{"formula": "monoclinic zinc tungstate", "case": "(001) surface plane, film thickness 5.0 Å", "xc": "HSE06@PBE", "calculated band gap [eV]": 5.71}
{"formula": "TiGeSi", "sg": "Fdd2", "case": "(100) surface plane, film thickness 6.1 Å", "xc": "BLYP", "calculated band gap [eV]": 0.00}
{"formula": "dicesium trisulfide", "sg": "Cmc2₁", "xc": "PBE0@PBE", "calculated band gap [eV]": 3.14}
{"formula": "GeS2", "sg": "Fdd2", "xc": "PBEsol+D3(BJ)", "calculated band gap [eV]": 2.37, "experiment": "GeS2 (phase not stated): band gap 3.4 eV"}
{"formula": "ordered In₀.₅Al₀.₅Sb", "sg": "P3m1", "case": "(112̄0) surface plane, film thickness 6.7 Å", "xc": "r²SCAN", "calculated band gap [eV]": 0.76}
{"formula": "germanium-IV", "xc": "rVV10", "calculated band gap [eV]": 0.00}
{"formula": "LaPd₂Si₂", "sg": "I4/mmm", "case": "(100) surface plane, film thickness 6.5 Å", "xc": "GGA-PBE", "calculated band gap [eV]": 0.00, "experiment": "bulk LaPd2Si2 (I4/mmm): band gap 0 eV (a metal, no gap)"}
{"formula": "Ge₄S₂TeSe", "sg": "Pc", "xc": "revPBE", "calculated band gap [eV]": 0.54}
{"formula": "TaNb2N3", "sg": "R32", "case": "(10-10) surface, 5.9 Å film", "xc": "GGA-PBE", "calculated band gap [eV]": 0.00}
{"formula": "NaYS2", "sg": "R-3m", "xc": "LDA (VWN)", "calculated band gap [eV]": 2.12, "experiment": "NaYS2 (R-3m): band gap 4.01 eV (doped, band edge in photoluminescence excitation)"}
{"formula": "Ni2MnFe", "sg": "P4/mmm", "case": "(110) surface, 7.4 Å film", "xc": "GGA-PBE", "calculated band gap [eV]": 0.00}
{"formula": "Sr₃CdGe₄Si", "sg": "Cm", "xc": "GGA-PBEsol", "calculated band gap [eV]": 0.00}
{"formula": "AgTlSe", "sg": "Pnma", "xc": "r²SCAN", "calculated band gap [eV]": 0.91}
{"formula": "SnSi₂", "sg": "Imm2", "case": "(010) surface plane, 18.6 Å slab, dangling bonds saturated with H", "xc": "HSE06@PBE", "calculated band gap [eV]": 1.02}
{"formula": "Ag₄In₃Sn", "sg": "Pmm2", "xc": "r²SCAN", "calculated band gap [eV]": 0.00}
{"formula": "TiMo₃CN", "sg": "Imm2", "case": "(010) surface plane, film thickness 4.2 Å", "xc": "GGA-PBE", "calculated band gap [eV]": 0.00}
{"formula": "ordered Cd₀.₅Hg₀.₅Te", "sg": "R3m", "case": "(112̄0) surface plane, film thickness 4.6 Å", "xc": "GGA-PBEsol", "calculated band gap [eV]": 1.60}
{"formula": "ordered AlP₀.₆Sb₀.₄", "sg": "Cm", "xc": "r²SCAN", "calculated band gap [eV]": 0.96}
{"formula": "ordered In₀.₅Al₁.₅O₃", "sg": "R3", "xc": "HSE06@PBE", "calculated band gap [eV]": 5.17}
{"formula": "SnGeO4", "sg": "P-421m", "xc": "GGA-PBE", "calculated band gap [eV]": 0.66}
{"formula": "mercury selenide", "case": "slab model of the (110) surface, approximately 9 Å thick, with S on the outermost Se sites", "xc": "HSE", "calculated band gap [eV]": 1.31}
{"formula": "HfSnGe₃SiN₈", "sg": "Pm", "xc": "PW91", "calculated band gap [eV]": 1.44}
{"formula": "Rb₄B₄Se₅S₇", "sg": "P1", "xc": "HSE06@PBE", "calculated band gap [eV]": 2.94}
{"formula": "wurtzite boron nitride", "case": "(101̄0) surface plane, film thickness 4.4 Å", "xc": "GGA-PBE", "calculated band gap [eV]": 4.53, "experiment": "bulk BN (hexagonal (α-BN), P63/mmc): band gap 6.0 eV (approximate)"}
{"formula": "cubic aluminum arsenide", "case": "(110) surface plane, film thickness 22.3 Å", "xc": "PBE+D3(BJ)", "calculated band gap [eV]": 0.94, "experiment": "bulk AlAs (cubic, F-43m): band gap 2.16 eV (indirect)"}
{"formula": "monoclinic ZrO2", "sg": "P21/c", "case": "(010) surface, 7.9 Å film", "xc": "HSE06@PBE", "calculated band gap [eV]": 3.58, "experiment": "bulk ZrO2 (monoclinic, P21/c): band gap 5.83 eV (direct)"}
{"formula": "zinc-blende gallium arsenide", "sg": "F4̄3m", "xc": "HSE06@PBE", "calculated band gap [eV]": 1.25, "experiment": "band gap 1.4 eV (zincblende)"}
{"formula": "SiO2", "case": "(001) film, about 9 Å thick, with S for the outermost O", "xc": "PBE0@PBE", "calculated band gap [eV]": 4.96}
{"formula": "ordered Ge₀.₇₅Si₀.₂₅", "sg": "P3m1", "case": "(112̄0) surface plane, 5.9 Å slab, dangling bonds saturated with H", "xc": "GGA-PBE", "calculated band gap [eV]": 1.98}
{"formula": "SnGeSb₂Te₅", "sg": "Cm", "case": "(010) surface plane, film thickness 12.4 Å", "xc": "HSE", "calculated band gap [eV]": 0.80}
{"formula": "rutile germania", "sg": "P4₂/mnm", "case": "(001) surface plane, film thickness 7.2 Å", "xc": "revTPSS", "calculated band gap [eV]": 0.86, "experiment": "bulk GeO2 (rutile, P42/mnm): band gap 4.68 eV"}
{"formula": "zircon-type hafnium silicate", "xc": "r²SCAN", "calculated band gap [eV]": 6.13, "experiment": "HfSiO4 (amorphous): band gap 6.0 eV"}